DFT results

Calculations on InCl (space group Cmcm, orthorhombic) with r²SCAN+rVV10 yield a volume per atom of 28 A^3/atom. As measured, InCl (P213) has a volume of 29.56 Å³/atom (diffraction).

With r²SCAN+rVV10, we obtain for Na3ScBr6 (space group C2, monoclinic) a volume per atom of 29 A^3/atom. In the lab, Na3ScBr6 (P-31c) shows a volume of 29.78 Å³/atom (diffraction).

Calculations on GeOF2 (space group P21/c, monoclinic) with r²SCAN+rVV10 yield a volume per atom of 11 A^3/atom.

Calculations on Na3TaBr2F6 (space group P-3, trigonal) with r²SCAN+rVV10 yield a volume per atom of 18 A^3/atom.

With r²SCAN+rVV10, we obtain for TlPb2BrCl6 (space group C2/m, monoclinic) a volume per atom of 28 A^3/atom.

Calculations on LaBi2O4Cl (space group P4/mmm, tetragonal) with r²SCAN+D4 yield a volume per atom of 18 A^3/atom.

Calculations on PdTaNbS6 (space group Cm, monoclinic) with r²SCAN+rVV10 yield a volume per atom of 19 A^3/atom.

With r²SCAN+rVV10, we obtain for LaAgOS (space group P4/nmm, tetragonal) a volume per atom of 18 A^3/atom. When it is measured, the volume is 18.74 Å³/atom (diffraction).

Calculations on antiperovskite Ba3SnO with PBE yield a volume per atom of 33 A^3/atom. Measurements on it find a volume of 32.34 Å³/atom (diffraction).

Calculations on B1 YN with r2SCAN yield a volume per atom of 15 A^3/atom. As measured, it has a volume of 14.50 Å³/atom (diffraction).

Calculations on PdInCl7 (space group C2/m) with r²SCAN+rVV10 yield a volume per atom of 25 A^3/atom.

With rev-vdW-DF2, we obtain for CaTiBr6 (space group C2, monoclinic) a volume per atom of 31 A^3/atom.

With r²SCAN+U, we obtain for FeAsO4 (space group P-1, triclinic) a volume per atom of 14 A^3/atom. When FeAsO4 (P21/c) is measured, the volume is 12.36 Å³/atom (diffraction).

With r2SCAN, we obtain for Na2UAs2 (space group P-3m1) a volume per atom of 25 A^3/atom.

Calculations on NaMg4V3O12 (space group I-42d, tetragonal) with r2SCAN yield a volume per atom of 11 A^3/atom. Experiment gives it a volume of 11.45 Å³/atom (diffraction).

With r2SCAN, we obtain for MnCu2Be (space group P4/mmm, tetragonal) a volume per atom of 11 A^3/atom.